First-principles data

* Al3GaO6 (R3): optB88-vdW calculated band gap 4.93 eV; vs lab value: Al3GaO6 (alloy, R-3c): band gap 7.88 eV (film, XPS energy-loss onset)
* WRuN2 (P6_3/mmc, #194): LDA calculated band gap 0.00 eV
* AlB4N5 (R3m): MS2 calculated band gap 3.14 eV
* ZrVSe4 (Pc, #7): HSE06 calculated band gap 0.00 eV
* HfSiO4 (Cmmm, #65): r2SCAN calculated band gap 2.42 eV; vs lab value: HfSiO4 (amorphous): band gap 6.0 eV
* rhombohedral BiFeO3: PBE calculated band gap 1.11 eV
* BiSbTe3 (R3m): r2SCAN+D3(BJ) calculated band gap 0.48 eV
* TiSn3S6Se2 (Cm, #8): mBJ calculated band gap 0.85 eV
* HfW2TiSi4 (Pm, #6), -0.5% biaxial strain parallel to (001): PBE calculated band gap 0.00 eV
* InGaSSe (R3m, #160), +1.6% biaxial strain parallel to (0001): HSE06@PBE calculated band gap 0.90 eV
* In2B3P5 (Imm2, #44): PBEsol calculated band gap 0.00 eV
* Pb2SnTiO6 (P4mm), at 12 GPa: GW (G0W0@PBE) calculated band gap 3.51 eV
* MnCoNi6 (P4/mmm), -1% uniaxial strain along [001]: PBEsol calculated band gap 0.00 eV
* Ga2SeS (P3m1), +1% uniaxial strain along [1-100]: LDA calculated band gap 0.74 eV
* HgAs2O6 (P-31m): PBE0 calculated band gap 2.88 eV
* TlI, ultrathin sheet, biaxial in-plane strain ε = +6%: PBE0@PBE calculated band gap 4.42 eV